[r2SCAN meta-GGA] Cd4SnTe5 in R-3m: heat of formation = -0.39 eV per atom
[PET-OMat-S (machine-learned potential)] rhombohedral AsB7N6 in R3m: lowest zone-center optical phonon frequency (negative if imaginary) = 79.83 cm^-1
[r2SCAN+rVV10] MgCdZnSe3 in R3m: atomic volume = 25.6 Å^3/atom
[PET-OMAD-S (machine-learned potential)] rhombohedral Cd3Hg2Se2Te3 in R3m: atomic volume = 31.9 Å^3/atom
[PBEsol+D3(BJ)] CdI2-type S2Si, uniaxial strain ∥ [11-20]: -0.5% (remark: without LO-TO splitting): highest phonon wavenumber at q = 0 (without LO–TO splitting) = 588 cm^-1 [lab value: unstrained S2Si (bulk chain structure of edge-sharing tetrahedra, Ibam): highest zone-centre phonon = 630 cm⁻¹ (Raman)]
[MACE-MPA-0 (machine-learned potential)] monoclinic ordered EuS0.25Te0.75 in C2/m: lowest zone-center optical phonon frequency (negative if imaginary) = 56.19 cm^-1
[GGA-PBEsol] monoclinic O5Sc2Sr2 in C2/m, under 5 GPa: static ε_r = 15.3
[r2SCAN+rVV10] orthorhombic PdV5 in Cmmm: atomic volume = 13.3 Å^3/atom
[GGA-PBEsol] monoclinic Ba2PbSSe3Sn in Pm: mean distance d_avg of the 6 nearest atoms from the Pb site = 3.084 Å
[TASK] Ag2CdSiS4 in Pmn21: calculated min. direct gap = 2.464 eV [lab value: band gap = 2.56 eV (powder, diffuse reflectance)]
[MACE-MPA-0 (machine-learned potential)] rhombohedral Cs2N2Se in R-3m (remark: doubtful: it relaxed to a cell whose proportions differ from the given one's by over 8%): lowest zone-center optical phonon frequency (negative if imaginary) = 44.65 cm^-1
[PET-MAD-S 1.6 (machine-learned potential)] cubic Br3PSr3 in Pm-3m: atomic volume = 34.0 Å^3/atom